DFT (LDA) gives body-centered cubic Mo a density of states within about 0.2 eV of the Fermi level of 0.591 states/eV per atom and a mean Fermi velocity of 8.263 10⁵ m/s.

GW (G₀W₀@PBE) gives cubic perovskite PbTiO<sub>3</sub> (Pmmm initial structure) a theoretical band gap of 2.8 eV.

DFT (r2SCAN) gives Ti<sub>3</sub>Co<sub>3</sub>Ge<sub>2</sub>Si (P-6, #174) (under biaxial strain of +2% in the (0001) plane) a density of states within about 0.2 eV of the Fermi level of 0.814 states/eV per atom, an energy relative to the unstrained cell of 8.827 meV/atom and a mean in-plane stress, positive in tension of 5.244 GPa.

DFT-PBE predicts that MoO<sub>2</sub> (I4/m, #87) has a net moment of 0.7 μB/atom.

DFT-PBE predicts that Pr<sub>2</sub>Mn<sub>5</sub>Si<sub>4</sub> (Fmmm, #69) has a volume of 16 Å³/atom.

PBE+D3(BJ) gives defect chalcopyrite HgGa2Se4 (I-4) (-3% biaxial strain in the (110) plane, other dimensions held) a theoretical smallest direct gap of 0.992 eV. Experiment gives unstrained HgGa2Se4 (thiogallate, I-4) a smallest direct gap of 1.95 eV (300 K, optical).

HSE06@PBE gives MgGeO2 (P4/nmm) (on the lattice of MgSnO2) a theoretical smallest direct gap of 2.420 eV.

DFT (r2SCAN) gives NiCu3 (Cmmm) (at 1.5 GPa) a density of states within about 0.2 eV of the Fermi level of 0.479 states/eV per atom and a mean Fermi velocity of 5.817 10⁵ m/s.

DFT-PBEsol gives Nb<sub>2</sub>CN (P3m1, #156) (+2.4% uniaxial deformation along [1-100]) a density of states within about 0.2 eV of the Fermi level of 0.661 states/eV per atom, a mean Fermi velocity of 3.783 10⁵ m/s, an energy relative to the unstrained cell of 1.146 meV/atom and a uniaxial stress, positive in tension of 1.360 GPa.

PBE0@PBE predicts that a sheet of BiSbSe2Te (-2% biaxial strain in its plane) has a theoretical band gap of 2.0 eV.

DFT-PBEsol gives L10 NiFe (P4/mmm) a lattice constant a of 2.468 Å, a lattice constant c of 3.534 Å, a density of 8.835 g/cm³ and a mean distance to the nearest neighbour of 2.468 Å. Experimentally, it has a = 2.533, c = 3.582 Å (tetrataenite, X-ray diffraction). Experimentally, NiFe (tetrataenite, P4/mmm) has a density of 8.275 g/cm³ (calculated from cell).

DFT-PBE gives PbZrO<sub>3</sub> (P4mm, #99) a volume of 15 Å³/atom. When PbZrO3 (Pbam) is measured, the volume is 14.27 Å³/atom (100 K, diffraction).

DFT-PBE predicts that cinnabar-phase CdTe (under biaxial strain of -0.75% in the (0001) plane) has a strain normal to the (0001) plane of 0.732 %.

DFT-PBE gives Tl<sub>4</sub>V<sub>2</sub>O<sub>7</sub> (P-3m1, #164) a volume of 19 Å³/atom. Experiment gives it a volume of 18.17 Å³/atom (293 K, diffraction).

WC gives IrPt (R-3m, #166) (+3% biaxial strain parallel to (10-10), zero out-of-plane strain) a density of states within about 0.2 eV of the Fermi level of 1.521 states/eV per atom and a mean Fermi velocity of 4.305 10⁵ m/s.

r2SCAN+D3(BJ) gives CdI<sub>2</sub> (P4<sub>2</sub>/nmc, #137) (in the HgI<sub>2</sub> lattice) a theoretical band gap of 2.6 eV. Experimentally, unstrained CdI2 (phase not stated) has a band gap of 3.5 eV.

DFT-PBE predicts that 2-MnP<sub>4</sub> has a volume of 15 Å³/atom. Experimentally, it has a volume of 14.61 Å³/atom (diffraction).

DFT-PBEsol gives CaCo<sub>2</sub>Si<sub>4</sub>O<sub>12</sub> (C2, #5) a density of states within about 0.4 eV of the Fermi level of 0.440 states/eV per atom and a spin polarisation near the Fermi level of -66.33 %.

DFT-PBEsol gives RbCl (Pm-3m, #221) (+2.4% biaxial strain parallel to (110), zero out-of-plane strain) a mean distance to the nearest neighbour of 3.394 Å, a shortest distance from Rb to its first shell of neighbours of 3.394 Å and a longest distance from Rb to its first shell of neighbours of 3.448 Å.

PET-MAD-S 1.6 (machine-learned potential) predicts that InGa<sub>2</sub>N<sub>3</sub> (Cm, #8) (-1% uniaxial deformation along [010]) has a volume of 13 Å³/atom.

SevenNet-l3i5 (machine-learned potential) gives HfZr<sub>2</sub>TiSe<sub>8</sub> (Amm2, #38) a volume of 27 Å³/atom.

SCAN predicts that In<sub>2</sub>Ga<sub>2</sub>SeTe<sub>3</sub> (Pmm2, #25) (external pressure of 4.5 GPa) has a theoretical band gap of 0.0 eV.

MACE-MPA-0 (machine-learned potential) predicts that RuO2 (Fm-3m) has an energy of formation of -0.9 eV/atom. As measured, RuO2 (P42/mnm) has a formation enthalpy of -1.05 eV/atom (298 K).

DFT-PBE predicts that RuNi<sub>3</sub>Si<sub>4</sub> (Pm, #6) has a density of states within about 0.2 eV of the Fermi level of 0.230 states/eV per atom.